When fluorite-type Al$_{2}$Cu is calculated with DFT-PBEsol, the density is 4.147 g/cm^3, the mean nearest-neighbour distance is 2.481 angstrom, the lattice parameter a is 5.731 angstrom and the shortest distance between copper and a neighbouring atom is 2.481 angstrom. Experiment gives Al2Cu (I4/mcm) a density of 4.35 g/cm³. When Cu$_{2}$GaAlS$_{4}$ (space group I$\bar{4}$, No. 82) is calculated with DFT-PBEsol, the density is 4.019 g/cm^3, the mean nearest-neighbour distance is 2.273 angstrom, the lattice parameter a is 5.272 angstrom, the lattice constant c is 10.47 angstrom and the average distance from the S site to its 4 nearest neighbors is 2.277 angstrom. When PbSn$_{9}$ (space group C2, No. 5) (at 4 GPa) is calculated with DFT-PBEsol, the density is 8.261 g/cm^3, the mean nearest-neighbour distance is 2.960 angstrom, the shortest Sn–neighbor distance in the first coordination shell is 2.938 angstrom, the longest Sn–X distance (X = first-shell neighbor) is 3.156 angstrom and the (V − V$_{0}$)/V$_{0}$ is -6.197 %. When CaSrTi$_{2}$O$_{6}$ (space group P4/mmm, No. 123) is calculated with DFT-PBEsol, the density is 4.575 g/cm^3, the mean nearest-neighbour distance is 2.088 angstrom, the lattice parameter a is 3.871 angstrom, the lattice constant c is 7.738 angstrom and the average distance from the Ti site to its 6 nearest neighbors is 1.935 angstrom. We ran DFT-PBE on ordered Cd$_{0.2}$Mg$_{0.8}$Se (space group I$\bar{4}$m2, No. 119) and found that its density is 3.656 g/cm^3, its mean nearest-neighbour distance is 2.604 angstrom, its lattice parameter a is 4.273 angstrom, its lattice constant c is 30.08 angstrom and its average distance from the Mg site to its 4 nearest neighbors is 2.597 angstrom. When Mn$_{3}$Pd (space group Pm$\bar{3}$m, No. 221) is calculated with DFT-PBEsol (remark: not the ground state), the density is 9.846 g/cm^3, the mean nearest-neighbour distance is 2.529 angstrom, the lattice parameter a is 3.576 angstrom and the average distance from the Mn site to its 12 nearest neighbors is 2.529 angstrom. When GdAlO3 (space group R-3c) is calculated with DFT-PBEsol, the density is 7.538 g/cm^3, the mean nearest-neighbour distance is 1.969 angstrom, the lattice parameter a is 5.284 angstrom, the lattice constant c is 12.69 angstrom and the average distance from the Gd site to its 12 nearest neighbors is 2.637 angstrom. As measured, GdAlO3 (perovskite, Pnma) has a density of 7.44 g/cm³. We ran DFT-PBE on wurtzite gallium phosphide and found that its density is 4.008 g/cm^3, its mean nearest-neighbour distance is 2.381 angstrom, its lattice parameter a is 3.882 angstrom, its lattice constant c is 6.395 angstrom and its average distance from the Ga site to its 4 nearest neighbors is 2.384 angstrom. In experiments on GaP (P63mc), a = 3.839, c = 6.34 Å (nanostructure, powder X-ray diffraction). In experiments on GaP (zincblende, F-43m), the density is 4.13 g/cm³ (300 K). When TaRu$_{3}$ (space group R$\bar{3}$m, No. 166) is calculated with DFT-PBE, the density is 13.58 g/cm^3, the mean nearest-neighbour distance is 2.699 angstrom, the lattice parameter a is 5.553 angstrom, the lattice constant c is 19.95 angstrom and the shortest distance between ruthenium and a neighbouring atom is 2.691 angstrom. We ran DFT-PBE on κ-Fe3AlC (space group Pm-3m) and found that its density is 6.487 g/cm^3, its mean nearest-neighbour distance is 2.032 angstrom, its lattice parameter a is 3.753 angstrom and its average distance from the Fe site to its 2 nearest neighbors is 1.877 angstrom. Experiment gives it a = 3.758 Å (CaTiO3 type). When TiReTe$_{4}$ (space group P$\bar{6}$m2, No. 187) is calculated with rev-vdW-DF2, the density is 7.842 g/cm^3, the mean nearest-neighbour distance is 2.744 angstrom, the lattice parameter a is 3.680 angstrom, the lattice constant c is 13.44 angstrom and the average distance from the Te site to its 3 nearest neighbors is 2.744 angstrom. We ran DFT-PBEsol on MgZnS2 (space group R3m) and found that its density is 3.062 g/cm^3, its mean nearest-neighbour distance is 2.352 angstrom, its lattice parameter a is 3.887 angstrom, its lattice constant c is 19.13 angstrom and its average distance from the S site to its 4 nearest neighbors is 2.384 angstrom.